{"formula": "zincblende zinc sulfide", "case": "+0.75% (110) biaxial strain", "expt.": "unstrained ZnS (F-43m): volume 19.84 Å³/atom (diffraction)", "xc": "PET-OMat-S (machine-learned potential)", "volume [Å³/atom]": 20.4}
{"formula": "LaLuO3", "sg": "P3m1", "case": "+2% uniaxial strain along [0001]", "xc": "DFT (PBEsol)", "lattice constant a [Å]": 3.731, "lattice constant c [Å]": 5.990, "density [g/cm³]": 8.323, "mean distance to the nearest neighbour [Å]": 2.277, "shortest distance from Lu to its first shell of neighbours [Å]": 2.162, "longest distance from Lu to its first shell of neighbours [Å]": 2.187}
{"formula": "O6 Pb2 Sn1 Zr1", "sg": "R3m", "case": "-0.8% (0001) biaxial strain", "xc": "PBE0@PBE", "remark": "doubtful: the step to a band edge, which was taken from another method's bands, may not hold here", "calculated band gap [eV]": 5.09}
{"formula": "TlSe", "sg": "Pm-3m", "expt.": "TlSe (tetragonal, I4/mcm): density 8.2 g/cm³", "xc": "DFT (PBE)", "density [g/cm³]": 8.884, "mean distance to the nearest neighbour [Å]": 3.252, "lattice constant a [Å]": 3.755, "shortest distance from Tl to another atom [Å]": 3.252}
{"formula": "Al1 Fe1 La2 O6", "sg": "P4/mmm", "case": "at 3 GPa", "xc": "RPBE", "remark": "doubtful", "net moment [μB/atom]": 0.26}
{"formula": "h-magnesium oxide", "expt.": "MgO (rock salt, Fm-3m): band gap 7.7 eV", "xc": "hybrid DFT (HSE06)", "calculated smallest direct gap [eV]": 4.868}
{"formula": "Mo1 Re1 S4", "case": "two-dimensional crystal, under an in-plane biaxial strain of +3%", "xc": "DFT (PBE)", "work function [eV]": 4.36}
{"formula": "Pd5 Pt3", "sg": "Cmm2", "xc": "DFT (PBEsol)", "volume [Å³/atom]": 14.7}